First-principles data

| compound | symmetry | system | functional | remark | result | measured |
|---|---|---|---|---|---|---|
| Hg2Mg3S4Se | R3m | - | PET-MAD-S 1.6 (machine-learned potential) | - | lowest optical-branch frequency at the BZ center (negative for an imaginary mode) 20.10 cm⁻¹ | - |
| rhombohedral chromium(III) bromide | - | (0001) in-plane biaxial strain of -1.5% | PBE0 | - | calculated energy band gap 3.6 eV | unstrained CrBr3 (R-3): optical gap 1.48 eV (1.6 K, photoluminescence) |
| B1 cadmium(II) oxide | - | - | LDA | - | polycrystalline shear modulus in the Voigt-Reuss-Hill approximation 51.39 GPa; Young's modulus (Voigt–Reuss–Hill average) 139.7 GPa; elastic stiffness constant C11 241.0 GPa; elastic stiffness constant C12 126.8 GPa; elastic stiffness constant C44 47.90 GPa; Voigt-Reuss-Hill Poisson ratio ν_VRH 0.359 | - |
| D022 tantalum trialuminide | - | - | GGA-PBE | - | enthalpy of formation -0.3 eV per atom | formation enthalpy -0.247 eV/atom (298 K, Knudsen effusion mass spectrometry) |
| Sc2AlInN4 | Pmm2 | - | GGA-PBEsol | doubtful | mh* (harmonic average over directions) 0.576 m0 | - |
| Bi3AsO7 | P-1 | (001) in-plane biaxial strain of +0.5% | LDA | - | me* 0.89 m0 | - |
| Mn6InGaC2 | P4/mmm | - | AM05 | - | net spin moment 1.0 μB per atom | - |
| O3-NaCoO2 | R-3m | at 20 GPa | GGA-PBE | doubtful | mean high-frequency relative permittivity 7.388; n_avg (long-wavelength limit, mean over directions) 2.718 | - |
| Hg3SSeTe | P3m1 | on the lattice of Cd3SSeTe | GGA-PBE | doubtful: the k-mesh, or the interpolation on it, may be too coarse | polycrystalline shear modulus in the Voigt-Reuss-Hill approximation 10.37 GPa; Young's modulus (Voigt–Reuss–Hill average) 28.98 GPa; elastic stiffness constant C11 63.51 GPa; elastic stiffness constant C12 41.75 GPa; Voigt-Reuss-Hill Poisson ratio ν_VRH 0.397; longitudinal sound velocity vl (polycrystalline) 2.821 km s⁻¹ | - |
| Cs3As | Fm-3m | at 2 GPa | LDA | - | mean atomic volume 35 Å³/atom | Cs3As (P63cm) at ambient pressure: volume 46.77 Å³/atom (293 K, diffraction) |
| In4AlP3Sb2 | Cm | - | HSEsol | - | calculated energy band gap 0.5 eV | - |
| NaYC2O6 | C2 | -1.6% [100] uniaxial strain | GGA-PBE | - | calculated direct gap Eg,dir 4.705 eV | - |
| Cr13In6Ga7 | R-3m | - | GGA-PBE | - | unit-cell edge length a 13.41 Å; c lattice constant 8.146 Å | - |
| CuBi | P6_3/mmc | +3.6% [1-100] uniaxial strain | GGA-PBEsol | - | density of states N(E) averaged over approximately EF ± 0.2 eV 0.412 states/eV per atom; average Fermi velocity 8.523 10⁵ m/s; E(ε) − E(0) 5.820 meV per atom; axial stress under uniaxial loading (tensile positive) 2.677 GPa | - |
| MgMn6Sn6 | P6/mmm | antiferromagnetic order between adjacent (10-11) planes | GGA-PBEsol | - | density of states N(E) averaged over approximately EF ± 0.4 eV 0.792 states/eV per atom; maximum local spin moment 2.750 μB; total energy relative to the ferromagnetically initialized calculation 91.14 meV per Mn atom | MgMn6Sn6 (P6/mmm): ordered moment 2.32 μB (powder, for Mn, 2 K, neutron diffraction) |
| Ni (nickel) | Fm-3m | (111) in-plane biaxial strain of +2.4% | GGA-PBE | - | density of states N(E) averaged over approximately EF ± 0.2 eV 1.751 states/eV per atom; average Fermi velocity 2.679 10⁵ m/s; spin polarization P close to the Fermi level -79.51 %; maximum local spin moment 0.635 μB; E(ε) − E(0) 14.69 meV per atom; half-trace of the in-plane stress tensor (compression negative) 8.591 GPa | unstrained Ni (Fm-3m): ordered moment 0.6 μB (for Ni, reduced to saturation at 0 K) |
| LiCuBi | F-43m | - | PET-OMat-S (machine-learned potential) | - | lowest optical-branch frequency at the BZ center (negative for an imaginary mode) 110.0 cm⁻¹ | - |
| ZrTiS6 | - | isolated sheet, strained +3% along both in-plane axes | GGA-PBEsol | doubtful | ionisation energy 5.8 eV | - |
| GaAlO3 | R3c | (0001) in-plane biaxial strain of -1% | LDA | - | calculated direct gap Eg,dir 4.396 eV | GaAlO3 (alloy, R-3c): band gap 6.45 eV (film, XPS energy-loss onset) |
| RbGaF4 | I-4m2 | - | r²SCAN | - | calculated direct gap Eg,dir 6.476 eV | - |
| MoHfSiN | R3m | - | PET-MAD-S 1.6 (machine-learned potential) | - | lowest optical-branch frequency at the BZ center (negative for an imaginary mode) 124.5 cm⁻¹ | - |
| AuCrO2 | C2/m | - | PET-OMat-S (machine-learned potential) | doubtful | mean atomic volume 13 Å³/atom | - |
| Sn2Si | Imma | -0.5% [010] uniaxial strain | SCAN | - | density of states N(E) averaged over approximately EF ± 0.2 eV 0.069 states/eV per atom | - |
| Co4GeSi | P-6m2 | - | r²SCAN | - | density of states N(E) averaged over approximately EF ± 0.2 eV 0.849 states/eV per atom | - |